{"formula": "CaPtAl", "sg": "Pnma", "case": "axes b < a < c", "xc": "DFT-r2SCAN", "cell parameter a [angstrom]": 7.168, "unit-cell edge length b [angstrom]": 4.274, "c-axis length [angstrom]": 7.799, "lab value": "a = 7.158, b = 4.285, c = 7.754 Å (293 K, diffraction, on the paper's own axes)"}
{"formula": "bare molybdenum(110)", "case": "reaction EtSH → C2H5S* + H* (by C-H scission; EtSH = ethanethiol), 1.12 nm² cell", "xc": "r²SCAN+rVV10", "QTAIM charge of the reacting Mo atom at the transition state [e]": 0.21, "QTAIM charge of the reacting C atom at the transition state [e]": -0.25, "QTAIM charge of the reacting H atom at the transition state [e]": -0.12}
{"formula": "CHC on O/Rh(111) at an O precoverage of 13.9 atoms/nm²", "case": "1.01 nm² cell", "xc": "optB88-vdW//rev-vdW-DF2", "remark": "the same calculation in rev-vdW-DF2 missed its lab check on clean surfaces", "E_form using CH4 gas and H2 gas as references [eV]": 5.24, "adsorption energy difference from the bare surface (positive if weaker) [eV]": 2.67}
{"formula": "free-standing slab model of the anatase (I41/amd) TiO2 (101) surface containing 4 cation layers", "case": "2×1 cell, with 2 × (O replaced by NH) on each face per 39 Å² cell", "xc": "one-shot HSE06 on r²SCAN+rVV10 orbitals and geometries", "remark": "not checked against measurements; sensitive to the arrangement of H; the k-mesh can miss a band edge", "mean IE of the two faces [eV]": 6.75}